First-principles data

theta-Al₂O₃, neutral v_Al center (6-fold site), 30-site supercell by DFT (PBEsol) => total magnetic moment per cell 3 μ_B, highest spin magnetic moment among all atomic sites 0.428 μ_B
TaNbSb₂(010) (Imm2, #44), slab thickness = 5.6 Å by DFT (PBEsol) => surface energy σ 1.80 J/m2
InAl₂As₃(100) (I-4m2, #119), slab thickness = 4.1 Å by HSE06@PBE => calculated band-gap energy 2.26 eV
graphite (C) (P6₃/mmc, #194), two-dimensional (2D) nanosheet, 5-layer stack by DFT-LDA (remark: doubtful) => work function φ 4.45 eV [lab value: C (graphene, P63/mmc): work function = 4.6 eV (monolayer)]